Relaxed structures from a DFT study of Ru on Zr's site in Pb2ZrTiO6 (R3m)

They can include metastable forms and reference structures, such as a clean host or a free molecule. Learned potentials proposed many of the starting structures, and made any amorphous part.

A periodic cell (O78Pb26RuTi13Zr12, charge +2, atomic moments summing to 1.8 μB), relaxed in r2SCAN:
130
Lattice="11.4679 -3.3105 4.7477 8.6009 1.6552 -9.4954 2.867 8.2762 9.4954" pbc="T T T"
O 9.971 2.339 -7.596
Ti 8.67 1.696 -6.25
O 9.975 0.751 -5.27
O 15.714 0.839 -5.261
O 7.114 0.902 -5.289
O 12.874 0.868 -5.271
O 8.57 3.305 -5.291
Pb 11.685 3.546 -5.031
Zr 17.252 0.059 -3.893
Zr 8.665 5.005 -3.864
Zr 11.491 0.079 -3.848
O 15.692 -0.917 -2.861
O 12.939 -0.914 -2.837
O 18.674 -0.897 -2.832
O 5.616 1.717 -2.776
O 17.072 1.71 -2.751
O 7.126 3.973 -2.845
O 10.05 4.032 -2.762
O 12.837 4.059 -2.846
O 11.33 1.686 -2.684
Pb 8.759 1.844 -2.479
Pb 14.563 1.782 -2.496
Pb 11.614 6.867 -2.519
Ti 5.713 3.391 -1.554
Ti 11.587 3.412 -1.599
Ti 14.388 -1.601 -1.478
Ti 17.258 3.344 -1.492
O 2.813 0.028 -0.571
O 17.213 4.986 -0.556
O 8.571 0.02 -0.495
O 14.338 0.015 -0.533
O 12.797 2.44 -0.493
O 18.532 2.428 -0.453
O 4.304 2.494 -0.512
O 15.689 2.583 -0.519
O 11.437 4.952 -0.52
O 9.943 7.399 -0.493
O 12.811 7.56 -0.546
O 7.175 2.326 -0.446
O 9.886 2.472 -0.447
Pb 17.425 0.074 -0.163
Pb 11.51 0.287 -0.187
Pb 8.791 5.055 -0.181
Pb 5.85 0.085 -0.058
Pb 14.454 4.929 -0.026
Ru 8.549 1.706 0.78
Zr 2.925 1.675 0.869
Zr 14.368 1.652 0.881
Zr 11.514 6.605 0.889
O 9.865 0.831 1.709
O 7.149 0.774 1.838
O 8.48 3.184 1.802
O 4.364 0.746 1.919
O 12.721 0.819 1.88
O 14.209 3.389 1.904
O 7.249 5.628 1.892
O 9.951 5.636 1.882
O 15.739 5.656 1.919
O 18.716 5.721 1.883
O 13.009 5.781 1.923
O 11.335 8.344 1.917
O 11.301 -1.504 1.965
O 15.834 0.799 1.987
O 19.957 3.363 1.971
O 2.755 3.289 2.051
Pb 11.619 3.335 2.246
Pb 5.841 3.458 2.25
Pb 17.386 3.461 2.249
Pb 8.796 8.48 2.225
Pb 14.573 -1.711 2.259
Pb 8.661 -1.447 2.268
Pb 14.436 8.338 2.299
Ti 5.735 0.024 3.279
Ti 11.573 -0.022 3.278
Ti 14.38 4.996 3.264
Ti 20.115 5.031 3.257
Ti 8.638 5.093 3.275
O 11.373 1.675 4.137
O 9.948 -0.689 4.185
O 17.271 1.604 4.227
O 5.64 1.665 4.21
O 4.223 4.084 4.242
O 7.145 4.141 4.165
O 9.935 4.062 4.205
O 12.87 4.146 4.194
O 18.578 4.209 4.214
O 8.628 6.616 4.236
O 14.375 6.596 4.227
O 20.083 6.639 4.205
O 12.838 -0.796 4.298
O 15.684 4.011 4.253
Pb 8.739 1.736 4.625
Pb 14.443 1.819 4.635
Pb 11.56 6.681 4.719
Pb 17.267 6.67 4.725
Pb 5.725 6.801 4.701
Zr 11.488 3.337 5.597
Zr 17.283 3.336 5.63
Zr 5.828 3.393 5.612
Zr 8.652 8.327 5.63
O 15.723 2.312 6.631
O 9.967 2.362 6.644
O 12.968 2.363 6.605
O 4.317 7.412 6.614
O 7.043 7.446 6.648
O 10.11 7.388 6.648
O 7.225 2.418 6.651
O 11.34 5.026 6.675
O 17.104 5.025 6.684
O 5.643 5.081 6.686
O 12.841 7.323 6.65
Pb 11.688 0.123 6.994
Pb 8.793 5.035 7.036
Pb 14.488 5.174 7.002
Ti 14.379 1.746 7.979
Ti 5.79 6.634 8.016
Ti 11.488 6.686 8.014
O 9.99 5.843 8.95
O 12.858 0.883 8.975
O 14.341 3.314 8.955
O 12.812 5.747 8.977
O 7.095 5.798 9.017
O 15.74 5.83 8.962
O 18.563 5.759 8.997
Pb 11.556 3.391 9.44
Pb 2.977 8.227 9.442
Zr 8.634 5.011 10.388
Zr 14.325 5.102 10.369
O 12.85 4.012 11.393
O 8.564 6.719 11.441

A periodic cell (O36Pb12RuTi6Zr5, charge +4), relaxed in r2SCAN with forces of up to 0.15 eV/Å left:
60
Lattice="5.7339 -6.621 -4.7477 -2.867 8.2762 -4.7477 5.7339 6.621 4.7477" pbc="T T T"
O 4.408 2.513 -7.796
Ti 2.777 1.599 -6.203
O 5.744 -1.655 -5.338
O 4.321 0.86 -5.343
O 2.896 3.293 -5.334
O 1.436 5.804 -5.315
O 4.323 5.756 -5.336
O 7.146 5.774 -5.321
Pb 5.691 3.276 -4.866
Pb 2.889 -1.617 -4.81
Pb 0.035 3.309 -4.789
Zr 5.746 -0.003 -3.86
Zr 2.867 4.989 -3.895
Zr 8.605 5.006 -3.932
O 1.325 9.154 -3.043
O 7.262 -0.978 -2.889
O 4.205 -0.847 -2.852
O 1.393 4.01 -2.857
O 2.832 6.777 -2.89
O 8.651 6.77 -2.894
O 4.145 9.1 -2.869
O 7.318 9.08 -2.876
O 5.735 1.757 -2.844
O 4.358 4.063 -2.848
O 7.092 4.117 -2.811
Pb 2.868 1.771 -2.514
Pb 8.619 1.771 -2.466
Pb 5.722 6.518 -2.454
Pb 5.768 -3.313 -2.447
Pb 0.014 6.677 -2.422
Ti 2.882 -1.741 -1.573
Ti -0.078 3.354 -1.557
Ti 5.827 3.351 -1.563
Ti 8.595 -1.565 -1.452
Ti 2.958 8.238 -1.443
O 5.689 4.959 -0.564
O 1.428 7.472 -0.592
O 2.832 9.926 -0.563
O 8.574 -0.001 -0.52
O 2.861 0.127 -0.486
O 1.511 2.403 -0.501
O 4.203 2.41 -0.494
O 7.156 2.488 -0.537
O 10.048 2.48 -0.54
O 4.29 7.429 -0.514
O 7.169 7.413 -0.521
O 4.317 12.422 -0.549
Pb 0.01 0.045 -0.067
Pb 5.748 0.038 -0.069
Pb 2.854 4.974 -0.085
Ru 2.868 1.641 0.689
Zr 8.607 1.656 0.898
Zr 5.724 6.568 0.938
O 2.839 3.174 1.672
O 8.619 3.416 1.92
O 4.189 5.609 1.873
O 7.242 5.718 1.927
O 5.73 8.334 1.92
O 4.364 10.665 1.902
Pb 5.714 3.305 2.302

A periodic cell (O78Pb26RuTi13Zr12, charge +4), relaxed in r2SCAN with forces of up to 0.11 eV/Å left:
130
Lattice="11.4679 -3.3105 4.7477 8.6009 1.6552 -9.4954 2.867 8.2762 9.4954" pbc="T T T"
O 9.977 2.412 -7.612
Ti 8.608 1.687 -6.253
O 10.006 0.817 -5.304
O 12.89 0.837 -5.293
O 7.145 0.88 -5.325
O 8.609 3.328 -5.328
Pb 11.4 3.339 -4.803
Zr 17.208 0.062 -3.915
Zr 8.588 4.997 -3.871
Zr 11.457 0.009 -3.843
O 12.99 -0.876 -2.874
O 15.707 -0.857 -2.871
O 18.706 -0.882 -2.899
O 5.722 1.773 -2.851
O 11.424 1.764 -2.853
O 17.185 1.781 -2.874
O 7.101 4.055 -2.865
O 10.081 4.058 -2.871
O 12.794 4.101 -2.865
Pb 8.616 1.734 -2.503
Pb 14.393 1.663 -2.437
Pb 11.466 6.677 -2.437
Ti 11.541 3.359 -1.562
Ti 14.324 -1.634 -1.49
Ti 17.195 3.331 -1.507
Ti 5.668 3.368 -1.544
O 2.927 0.013 -0.558
O 14.274 0.03 -0.561
O 7.273 2.431 -0.563
O 9.924 2.442 -0.556
O 4.335 2.478 -0.558
O 12.872 2.502 -0.556
O 15.751 2.488 -0.567
O 18.626 2.494 -0.572
O 11.439 4.963 -0.586
O 17.189 4.994 -0.562
O 10.01 7.43 -0.561
O 12.888 7.465 -0.565
O 8.604 0.138 -0.538
Pb 5.684 -0.039 -0.1
Pb 11.55 -0.012 -0.102
Pb 17.231 0.02 -0.065
Pb 8.585 5.053 -0.109
Pb 14.355 4.975 -0.026
Ru 8.603 1.662 0.663
Zr 2.902 1.658 0.908
Zr 14.323 1.672 0.889
Zr 11.435 6.604 0.877
Zr 17.203 6.651 0.894
O 7.276 0.903 1.633
O 9.929 0.921 1.639
O 8.582 3.199 1.625
O 5.815 -1.476 1.847
O 11.389 -1.465 1.842
O 9.923 5.631 1.841
O 4.493 0.826 1.858
O 12.723 0.836 1.85
O 15.85 0.794 1.917
O 2.881 3.414 1.889
O 14.334 3.429 1.876
O 20.065 3.427 1.883
O 7.263 5.637 1.853
O 18.706 5.749 1.891
O 12.977 5.769 1.884
O 15.678 5.782 1.896
O 11.465 8.358 1.884
Pb 14.439 -1.763 2.292
Pb 8.598 -1.658 2.3
Pb 5.722 3.343 2.304
Pb 11.484 3.333 2.308
Pb 17.198 3.38 2.32
Pb 14.203 8.193 2.293
Pb 8.594 8.494 2.281
Ti 20.066 4.989 3.243
Ti 5.638 -0.034 3.286
Ti 11.571 -0.04 3.285
Ti 14.335 4.97 3.263
Ti 8.599 5.089 3.283
O 7.182 -0.779 4.127
O 10.023 -0.776 4.121
O 5.772 1.662 4.144
O 7.187 4.117 4.144
O 10.002 4.106 4.128
O 12.912 -0.835 4.21
O 17.227 1.649 4.187
O 11.44 1.655 4.151
O 12.881 4.135 4.159
O 15.774 4.145 4.195
O 18.653 4.118 4.196
O 4.315 4.151 4.159
O 8.61 6.64 4.207
O 14.293 6.628 4.189
O 20.06 6.647 4.162
Pb 8.589 1.695 4.67
Pb 14.345 1.695 4.737
Pb 17.199 6.615 4.734
Pb 5.699 6.65 4.729
Pb 11.498 6.685 4.694
Zr 5.742 3.321 5.595
Zr 11.445 3.313 5.599
Zr 17.222 3.315 5.646
Zr 8.617 8.308 5.633
O 12.97 2.446 6.62
O 15.685 2.447 6.625
O 7.244 2.464 6.626
O 9.938 2.454 6.624
O 5.745 5.087 6.612
O 11.447 5.088 6.636
O 12.805 7.421 6.648
O 4.377 7.453 6.645
O 7.064 7.467 6.628
O 10.14 7.464 6.642
O 17.217 5.065 6.652
Pb 11.467 0.058 7.055
Pb 8.559 4.937 7.059
Pb 14.355 4.958 7.058
Ti 11.456 6.553 7.931
Ti 14.332 1.675 8.002
Ti 5.727 6.624 8
O 12.909 0.84 8.937
O 14.347 3.339 8.937
O 7.185 5.841 8.931
O 10.034 5.839 8.933
O 12.879 5.821 8.929
O 18.637 5.847 8.935
O 15.739 5.854 8.941
Pb 11.461 3.323 9.454
Pb 2.877 8.261 9.475
Zr 14.312 5.006 10.383
O 12.81 4.111 11.386

A periodic cell (O36Pb12RuTi6Zr5, charge +4), relaxed in r2SCAN with forces of up to 0.15 eV/Å left:
60
Lattice="5.7339 -6.621 -4.7477 -2.867 8.2762 -4.7477 5.7339 6.621 4.7477" pbc="T T T"
O 4.347 2.686 -7.745
Pb 2.968 4.843 -7.16
Ti 2.759 1.551 -6.193
O 1.445 5.736 -5.365
O 5.83 -1.646 -5.277
O 4.432 0.959 -5.345
O 3.023 3.302 -5.264
O 4.335 5.768 -5.333
O 7.175 5.933 -5.216
Pb 5.58 3.139 -4.928
Pb 0.06 3.263 -4.801
Zr 5.601 -0.068 -3.867
Zr 8.586 4.94 -3.934
Zr 2.864 4.961 -3.873
O 5.804 1.791 -2.86
O 2.848 6.808 -2.901
O 4.069 9.206 -2.901
O 1.279 9.289 -2.899
O 7.207 -0.843 -2.845
O 1.354 4.154 -2.839
O 4.442 4.208 -2.772
O 8.667 6.78 -2.807
O 4.103 -0.741 -2.738
O 7.154 4.238 -2.694
O 7.241 9.154 -2.651
Pb 2.65 1.471 -2.554
Pb 8.329 1.544 -2.581
O 1.412 -0.666 -2.522
Pb 5.736 6.34 -2.539
Pb 0.023 6.549 -2.466
Ti 2.883 -1.809 -1.624
Ti -0.139 3.303 -1.562
Ti 5.666 3.258 -1.501
Ti 8.615 -1.568 -1.425
Ti 2.987 8.207 -1.439
O 7.193 2.531 -0.557
O 8.465 0.016 -0.477
O 1.619 2.486 -0.486
O 1.535 7.445 -0.528
O 4.369 7.495 -0.514
O 2.894 9.958 -0.548
O 4.329 2.462 -0.404
O 10.073 2.539 -0.422
Pb 8.379 4.715 -0.413
O 5.826 4.955 -0.445
O 4.345 12.555 -0.404
O 2.892 0.196 -0.334
O 7.282 7.441 -0.341
Pb 5.761 -0.005 -0.08
Pb 2.633 4.973 -0.097
Ru 2.843 1.699 0.765
Zr 8.677 1.592 0.892
Zr 5.666 6.539 0.937
O 2.823 3.303 1.707
O 8.399 3.436 1.905
O 4.125 5.771 1.948
O 5.803 8.408 1.942
O 4.363 10.751 2.008
Pb 5.776 3.076 2.167
Pb 5.926 6.384 4.533

A periodic cell (O36Pb12RuTi6Zr5, charge -4), relaxed in r2SCAN with forces of up to 0.20 eV/Å left:
60
Lattice="5.7339 -6.621 -4.7477 -2.867 8.2762 -4.7477 5.7339 6.621 4.7477" pbc="T T T"
O 2.985 0.146 -7.586
O 1.612 2.506 -7.592
O 4.141 2.636 -7.614
Ti 2.773 1.669 -6.24
O 4.342 0.888 -5.326
O 2.911 3.312 -5.268
O 7.106 5.65 -5.285
O 5.741 -1.726 -5.208
O 4.327 5.715 -5.246
O 1.366 5.787 -5.233
Pb 5.757 3.311 -5.048
Zr 5.744 -0.015 -3.927
Zr 2.804 4.998 -3.88
Zr 8.555 5.071 -3.878
O 2.202 9.176 -3.079
O 4.176 -0.852 -2.876
Ru 0.424 9.736 -2.874
O 7.231 -0.904 -2.798
O 5.837 1.656 -2.764
O 1.369 4.063 -2.829
O 2.958 6.704 -2.814
O 7.281 4.015 -2.669
O 4.36 4.207 -2.697
Pb 5.926 -3.494 -2.558
Pb 8.406 1.854 -2.513
Pb 5.443 6.746 -2.539
Pb -0.064 7.001 -2.53
O 4.603 8.96 -2.531
Pb 2.779 1.67 -2.294
Ti -0.107 3.395 -1.578
Ti 5.663 3.409 -1.581
Ti 2.906 -1.709 -1.541
Ti 8.526 -1.627 -1.479
Ti 2.843 8.305 -1.497
O 2.767 -0.078 -0.661
O 4.342 2.439 -0.654
O 1.304 2.479 -0.664
O 9.968 2.507 -0.592
O 4.274 12.359 -0.586
Pb 5.546 0.321 -0.502
O 7.1 2.318 -0.465
O 4.278 7.326 -0.522
O 1.46 7.396 -0.495
O 7.163 7.453 -0.522
O 8.555 -0.096 -0.448
O 5.829 4.879 -0.442
O 2.988 9.839 -0.394
Pb 0.383 0.322 -0.105
Pb 2.714 4.511 -0.07
Pb 5.575 9.915 -0.126
Pb 8.484 4.994 -0.03
Zr 8.618 1.622 0.862
Zr 5.61 6.61 0.879
O 8.531 3.415 1.83
O 4.378 10.727 1.845
O 2.544 3.336 1.901
O 4.246 5.531 1.945
O 7.173 5.7 1.864
O 5.649 8.351 1.856
Pb 5.723 3.525 2.254

A periodic cell (O36Pb12RuTi6Zr5, charge -4), relaxed in r2SCAN with forces of up to 0.16 eV/Å left:
60
Lattice="5.7339 -6.621 -4.7477 -2.867 8.2762 -4.7477 5.7339 6.621 4.7477" pbc="T T T"
O 3.81 2.697 -7.568
Ti 2.81 1.728 -6.275
O 4.278 0.789 -5.302
O 1.45 5.732 -5.328
O 4.296 5.705 -5.287
O 7.142 5.671 -5.283
O 5.701 -1.779 -5.161
O 2.731 3.267 -5.169
Pb 5.755 3.354 -4.893
Pb 2.886 -1.398 -4.796
Pb 0.035 3.344 -4.8
Zr 5.807 0.008 -3.94
Zr 2.845 4.983 -3.854
Zr 8.643 5.055 -3.908
Ru -0.043 9.53 -3.625
O 4.212 -0.803 -2.87
O 5.753 1.714 -2.881
O 7.155 4.002 -2.895
O 1.303 4.064 -2.86
O 4.38 4.105 -2.866
O 2.735 6.75 -2.892
O 4.345 8.917 -2.864
O 1.874 9.287 -2.883
O 7.23 -0.976 -2.834
O 8.624 6.734 -2.845
O 7.051 8.937 -2.751
Pb 8.655 1.877 -2.557
Pb -0.005 7.008 -2.577
Pb 5.865 -3.256 -2.473
Pb 5.755 6.841 -2.499
Pb 2.953 1.634 -2.34
Ti 5.788 3.333 -1.555
Ti 2.916 8.308 -1.554
Ti 2.883 -1.677 -1.53
Ti 8.591 -1.637 -1.503
Ti -0.017 3.36 -1.514
O 1.407 2.425 -0.675
O 7.175 2.392 -0.579
O 4.34 2.491 -0.649
O 4.317 7.375 -0.581
O 1.378 7.54 -0.584
O 2.918 -0.136 -0.473
O 8.609 -0.108 -0.51
O 10.091 2.315 -0.538
O 5.777 4.88 -0.513
O 7.158 7.316 -0.523
O 2.955 9.897 -0.492
O 4.365 12.35 -0.502
Pb 5.668 0.153 -0.082
Pb 0.156 0.291 -0.134
Pb 2.893 4.422 0.008
Zr 8.605 1.699 0.846
Zr 5.678 6.577 0.848
O 8.624 3.395 1.873
O 4.232 5.569 1.909
O 7.243 5.761 1.918
O 5.629 8.306 1.856
O 4.277 10.589 1.947
O 2.86 3.21 1.985
Pb 5.526 3.252 2.247

A periodic cell (O36Pb12RuTi6Zr5, charge -1, atomic moments summing to 1 μB), relaxed in r2SCAN with forces of up to 0.20 eV/Å left:
60
Lattice="5.7339 -6.621 -4.7477 -2.867 8.2762 -4.7477 5.7339 6.621 4.7477" pbc="T T T"
O 4.203 2.421 -7.598
Ti 2.893 1.671 -6.256
O 4.274 0.802 -5.298
O 2.801 3.284 -5.275
O 4.314 5.718 -5.31
O 7.113 5.723 -5.321
O 5.683 -1.733 -5.233
O 1.381 5.814 -5.245
Pb 5.813 3.4 -4.863
Pb 2.923 -1.626 -4.787
Pb 0.099 3.302 -4.786
Zr 5.782 -0.01 -3.913
Zr 2.878 4.986 -3.89
Zr 8.654 4.991 -3.922
O 7.23 -0.957 -2.855
O 4.182 -0.796 -2.859
O 5.676 1.731 -2.861
O 1.343 4.069 -2.858
O 4.354 4.069 -2.858
O 7.082 4.087 -2.907
O 2.846 6.746 -2.877
O 8.52 6.704 -2.874
O 1.381 8.986 -2.941
O 7.214 9.034 -2.851
O 4.147 9.135 -2.874
Pb 0.085 6.976 -2.562
Pb 6.055 -3.384 -2.545
Pb 3.003 1.614 -2.495
Pb 8.7 1.848 -2.472
Pb 5.892 6.572 -2.467
Ti 2.908 -1.674 -1.516
Ti 8.61 -1.594 -1.483
Ti 0.053 3.338 -1.506
Ti 5.726 3.287 -1.522
Ti 2.931 8.241 -1.504
O 10.027 2.414 -0.584
O 7.182 2.482 -0.596
O 5.72 4.974 -0.59
O 1.425 7.438 -0.574
O 7.165 7.428 -0.561
O 2.777 9.911 -0.59
O 4.27 12.374 -0.596
O 8.571 -0.055 -0.505
O 2.81 -0.023 -0.542
O 1.394 2.463 -0.519
O 4.338 2.475 -0.526
O 4.296 7.485 -0.546
Pb 0.086 0.097 -0.053
Pb 5.672 0.09 -0.028
Pb 2.919 4.817 -0.013
Ru 2.848 1.633 0.713
Zr 8.622 1.678 0.872
Zr 5.743 6.591 0.878
O 2.762 3.303 1.813
O 8.585 3.428 1.861
O 4.211 5.677 1.89
O 7.237 5.738 1.88
O 5.724 8.344 1.872
O 4.313 10.608 1.881
Pb 5.707 3.263 2.281

A periodic cell (O78Pb26RuTi13Zr12, charge -1, atomic moments summing to 1 μB), relaxed in r2SCAN:
130
Lattice="11.4679 -3.3105 4.7477 8.6009 1.6552 -9.4954 2.867 8.2762 9.4954" pbc="T T T"
O 9.968 2.453 -7.626
Ti 8.65 1.669 -6.25
O 7.194 0.838 -5.32
O 10.056 0.84 -5.309
O 12.923 0.846 -5.316
O 15.783 0.836 -5.303
O 8.617 3.321 -5.322
Pb 11.53 3.322 -4.777
Zr 11.518 0.003 -3.873
Zr 17.241 0.03 -3.895
Zr 8.631 4.972 -3.869
O 13.027 -0.871 -2.869
O 15.725 -0.864 -2.866
O 18.732 -0.879 -2.87
O 5.756 1.757 -2.862
O 11.474 1.756 -2.868
O 17.228 1.773 -2.87
O 7.101 4.092 -2.861
O 10.133 4.073 -2.866
O 12.842 4.091 -2.873
Pb 8.694 1.658 -2.418
Pb 14.392 1.687 -2.432
Pb 11.479 6.657 -2.434
Ti 14.355 -1.635 -1.494
Ti 5.779 3.331 -1.5
Ti 11.496 3.32 -1.497
Ti 17.229 3.323 -1.51
O 2.857 0.021 -0.571
O 14.372 0.006 -0.562
O 4.308 2.467 -0.578
O 12.945 2.485 -0.579
O 15.801 2.477 -0.568
O 18.662 2.499 -0.57
O 11.49 4.988 -0.579
O 17.205 4.979 -0.575
O 10.072 7.467 -0.574
O 12.919 7.467 -0.568
O 8.596 0.003 -0.524
O 7.164 2.478 -0.517
O 10.095 2.506 -0.524
Pb 0.035 0.003 -0.027
Pb 17.225 0.02 -0.033
Pb 5.849 0.076 -0.017
Pb 11.419 0.105 -0.02
Pb 8.673 4.874 -0.022
Pb 14.376 4.996 -0.031
Ru 8.62 1.668 0.721
Zr 2.916 1.682 0.888
Zr 14.361 1.675 0.882
Zr 11.494 6.629 0.876
O 10.026 0.758 1.826
O 8.547 3.337 1.83
O 11.466 -1.516 1.873
O 4.397 0.776 1.883
O 7.119 0.796 1.902
O 12.794 0.832 1.869
O 15.852 0.752 1.889
O 2.867 3.438 1.876
O 14.371 3.427 1.867
O 20.113 3.405 1.868
O 7.274 5.705 1.881
O 9.974 5.708 1.866
O 18.713 5.689 1.881
O 13.011 5.753 1.867
O 15.706 5.771 1.869
O 11.473 8.385 1.874
Pb 8.676 -1.299 2.211
Pb 6.073 3.214 2.22
Pb 14.432 -1.64 2.312
Pb 11.413 3.281 2.286
Pb 17.276 3.39 2.316
Pb 14.446 8.291 2.304
Pb 8.644 8.392 2.292
Ti 5.785 0.033 3.239
Ti 11.524 0.014 3.247
Ti 8.634 5.013 3.246
Ti 14.354 4.971 3.241
Ti 20.108 5.02 3.257
O 10.051 -0.806 4.172
O 12.908 -0.793 4.182
O 17.205 1.647 4.199
O 5.744 1.668 4.193
O 11.442 1.676 4.158
O 7.208 4.125 4.182
O 10.045 4.125 4.151
O 12.914 4.143 4.158
O 15.793 4.148 4.173
O 18.653 4.134 4.17
O 4.3 4.187 4.231
O 8.634 6.613 4.187
O 14.345 6.631 4.178
O 20.073 6.588 4.246
Pb 8.658 1.711 4.689
Pb 14.393 1.697 4.731
Pb 5.728 6.641 4.727
Pb 17.281 6.64 4.716
Pb 11.523 6.662 4.718
Zr 5.758 3.332 5.61
Zr 11.498 3.34 5.618
Zr 17.256 3.317 5.624
Zr 8.633 8.292 5.623
O 7.267 2.442 6.63
O 9.965 2.464 6.617
O 12.991 2.451 6.611
O 15.679 2.504 6.623
O 5.776 5.084 6.623
O 11.495 5.097 6.617
O 17.255 5.072 6.618
O 4.389 7.4 6.616
O 7.092 7.438 6.624
O 10.146 7.427 6.631
O 12.823 7.456 6.627
Pb 11.521 0.032 7.067
Pb 14.393 4.926 7.069
Pb 8.608 4.972 7.073
Ti 14.399 1.646 7.998
Ti 5.759 6.644 8.003
Ti 11.498 6.638 7.992
O 12.918 0.834 8.919
O 14.332 3.337 8.919
O 7.179 5.799 8.926
O 10.046 5.798 8.921
O 12.922 5.823 8.927
O 15.806 5.774 8.922
O 18.677 5.812 8.921
Pb 11.521 3.305 9.475
Zr 8.655 4.992 10.375
Zr 14.346 5.002 10.377
O 12.839 4.091 11.372
O 8.595 6.73 11.382

A periodic cell (O36Pb12RuTi6Zr5, charge +1, atomic moments summing to 2.8 μB), relaxed in r2SCAN with forces of up to 0.19 eV/Å left:
60
Lattice="5.7339 -6.621 -4.7477 -2.867 8.2762 -4.7477 5.7339 6.621 4.7477" pbc="T T T"
O 4.385 2.452 -7.762
Ti 2.818 1.616 -6.218
O 4.344 0.842 -5.352
O 5.786 -1.69 -5.284
O 2.93 3.306 -5.323
O 7.144 5.742 -5.307
O 1.444 5.815 -5.293
O 4.34 5.763 -5.337
Pb 5.784 3.352 -4.858
Pb 0.044 3.308 -4.776
Zr 5.758 0.014 -3.892
Zr 2.878 4.967 -3.9
Zr 8.649 5.013 -3.913
O 1.393 9.082 -3.012
O 7.268 -0.944 -2.883
O 4.226 -0.836 -2.875
O 5.779 1.775 -2.865
O 1.397 4.053 -2.863
O 4.462 4.184 -2.863
O 2.907 6.762 -2.896
O 8.637 6.757 -2.882
O 4.173 9.129 -2.868
O 7.337 9.105 -2.86
O 7.156 4.098 -2.849
Pb 5.919 -3.349 -2.487
Pb 2.735 1.562 -2.533
Pb 8.588 1.857 -2.47
Pb 5.738 6.416 -2.494
Pb 0.034 6.861 -2.508
Ti 2.92 -1.689 -1.526
Ti 8.624 -1.563 -1.466
Ti 5.724 3.268 -1.514
Ti 0.002 3.357 -1.519
Ti 2.967 8.235 -1.479
O 2.877 0.05 -0.564
O 7.183 2.483 -0.564
O 10.049 2.483 -0.569
O 5.779 4.97 -0.575
O 1.449 7.473 -0.605
O 2.856 9.927 -0.581
O 4.328 12.422 -0.571
O 8.604 -0.017 -0.508
O 1.475 2.437 -0.538
O 4.303 2.48 -0.513
O 4.322 7.46 -0.535
O 7.218 7.454 -0.508
Pb 5.741 0.033 -0.074
Pb 0.072 0.067 -0.07
Pb 2.821 4.884 -0.069
Pb 8.608 4.97 -0.048
Ru 2.892 1.647 0.714
Zr 8.643 1.662 0.905
Zr 5.701 6.562 0.892
O 2.82 3.235 1.742
O 8.593 3.438 1.878
O 4.222 5.631 1.894
O 7.282 5.798 1.89
O 5.809 8.336 1.881
O 4.385 10.638 1.879
Pb 5.72 3.248 2.286
